Computed values

compound, space group, system, theory, volume [Å³/atom], experiment
monoclinic MgZn5S6, Cm, under 8 GPa pressure, DFT-PBE, 18.7, -
ZnAl2O4 spinel, -, "(001) biaxial strain, ε = -1.5%", rigid-ion Morse (force field), 9.2, unstrained ZnAl2O4 (Fd-3m): volume = 9.44 Å³/atom (diffraction)
orthorhombic TaNbP2, Pmm2, -, DFT-PBEsol, 15.5, -
trigonal WMoN2, P3m1, "(0001) biaxial strain, ε = +0.5%", DFT (LDA), 9.9, -
tetragonal Sc2O3, P-4m2, -, rigid-ion Morse (force field), 13.8, Sc2O3 (Ia-3): volume = 11.80 Å³/atom (diffraction)
rhombohedral ZrNb5N6, R32, "(10-10) biaxial strain, ε = +1.5%", DFT (r2SCAN), 11.1, -
cubic ZrSe2, Fm-3m, -, DFT-PBEsol, 23.2, -
WC-type MoN, -, -, DFT-PBEsol, 9.9, MoN (P63mc): volume = 10.01 Å³/atom (diffraction)
orthorhombic Co2NiSi6, Cmcm, -, PET-OMat-S (machine-learned potential), 12.9, -
rhombohedral TaV2MoSe6, R3, "(0001) biaxial strain, ε = +1.5%", SevenNet-0 (machine-learned potential), 20.6, -
Ge3Si7, R3m, -, DFT-PBE, 21.3, -
orthorhombic CoNiGe2, Pmc21, -, SevenNet-0 (machine-learned potential), 13.3, -